First-principles data

With PBEsol, we obtain for Na2Li2TaNb3O12 [R3, no. 146] a hole mass (harmonic mean over directions) of 2.646 m_e and an energy of mixing from NaLiTa2O6 and NaLiNb2O6 in the R3 structure of 1.280 meV/atom.
With LDA, we obtain for Hf2Ti2NbN5 [Imm2, no. 44] (remark: doubtful: it includes the strain energy of another functional's geometry) a formation energy of -2.22 eV per atom.
Calculations on the (010) surface plane of InAlPAs [Cc, no. 9] (d_slab = 4.1 Å) with HSE06@PBE yield a calculated band gap of 2.56 eV.
With LAK, we obtain for sodium replacing calcium (Na_Ca) (5-fold site) in Ca4AlBi [P4mm, no. 99] (1 of 16 replaced) (remark: doubtful: it includes the strain energy of another functional's geometry) a substitution energy of 0.40 eV.
With optB86b-vdW, we obtain for PdNiSi2 [Pmn21, no. 31] a density of states within about 0.2 eV of the Fermi level of 0.290 states/eV per atom.
Calculations on CoAg2Cu [Ama2, no. 40] with EAM (force field) yield a shear modulus (Hill average) of 33.62 GPa and a Young's modulus (Hill average) of 92.55 GPa.
With MACE-MPA-0 (machine-learned potential), we obtain for Nb4CNS2 [P-3m1, no. 164] a shear modulus (Hill average) of 82.71 GPa, a Young's modulus (Hill average) of 212.9 GPa, an elastic constant C11 of 252.2 GPa, an elastic constant C12 of 97.43 GPa, an elastic constant C13 of 132.9 GPa and an elastic constant C33 of 280.3 GPa.
With PBEsol, we obtain for β-GaAlO3 a calculated widest gap near the Fermi level of 2.898 eV and a calculated gap between filled and empty levels of 2.898 eV. In the lab, GaAlO3 (alloy, R-3c) shows a band gap of 6.45 eV (film, XPS energy-loss onset).
With SevenNet-l3i5 (machine-learned potential), we obtain for a neutral F interstitial in K2TiF6 [P-3] (27-atom cell, from the pure elements) a formation energy of 0.41 eV.
With MACE-MPA-0 (machine-learned potential), we obtain for Cd4Se3S [P-43m] a highest zone-centre vibration of the computed cell of 229.3 cm⁻¹ and an energy of mixing from CdSe and CdS in the F-43m structure of 3.127 meV/atom.
With PBE, we obtain for TiCo6Si3Ge3 [P3m1, no. 156] a formation energy of -0.32 eV per atom.
With SevenNet-l3i5+D3(BJ) (machine-learned potential), we obtain for Ba4Hf2ZrPbO12 [I4/mmm, no. 139] a shear modulus (Hill average) of 86.93 GPa, a Young's modulus (Hill average) of 218.7 GPa and a highest zone-centre vibration of the computed cell of 774.0 cm⁻¹.
Calculations on Sn2Si4C5Ge [Cm] with RPBE yield a density of states within about 0.4 eV of the Fermi level of 0.106 states/eV per atom.
With r²SCAN, we obtain for Zn3CdS3Se [Amm2, no. 38] a formation energy of -0.88 eV per atom.
With r²SCAN, we obtain for a neutral vacant gallium site (Va_Ga) (next to 2 As and 2 P) in Ga2Al3P3As2 [Cm, no. 8] (30-site supercell, all Δμ = 0 relative to the elemental phases) (remark: doubtful: it includes the strain energy of another functional's geometry) a formation energy of 4.58 eV.
Calculations on an isolated sheet of Sn3S2Se4 [Cm, no. 8] (1-layer) with HSE06@PBE yield a calculated smallest direct gap of 1.494 eV.
Calculations on lead replacing sodium (Pb_Na) in TlNaF2 [R-3m, no. 166] (1 of 7 replaced) with LDA yield a calculated widest gap near the Fermi level of 2.073 eV and a calculated gap between filled and empty levels of 0.000 eV.
Calculations on Ca16SCl31 [R3m, no. 160] with LDA yield a largest spin moment on one atom of 0.769 μB.
Calculations on a (110) film of ScInN2 (about 9 Å thick ({100} on the underlying cubic axes)) with PBE yield an electron affinity of 3.64 eV.
Calculations on the (11-20) surface plane of EuGaAl2As [P3m1, no. 156] (d_slab = 4.2 Å) with PBEsol yield a work function of 3.75 eV.
Calculations on a neutral boron interstitial (B_i) in Ga3BAs4 [P-43m, no. 215] (32-site supercell, all Δμ = 0 relative to the elemental phases) with SevenNet-0 (machine-learned potential) yield a formation energy of 1.72 eV.
Calculations on phosphorus replacing germanium (P_Ge) in Sn7Ge [P-43m, no. 215] (1 of 4 replaced) with LDA yield a substitution energy of 0.51 eV.
With PET-OMAD-S+D3(BJ) (machine-learned potential), we obtain for a neutral Mo vacancy in beta-MoSi2 [P6222] (27-atom cell, Mo-rich) a formation energy of 3.71 eV.
Calculations on InAlO3 [R3m, no. 160] with PBE yield a lattice constant a of 3.276 Å and a lattice constant c of 18.15 Å.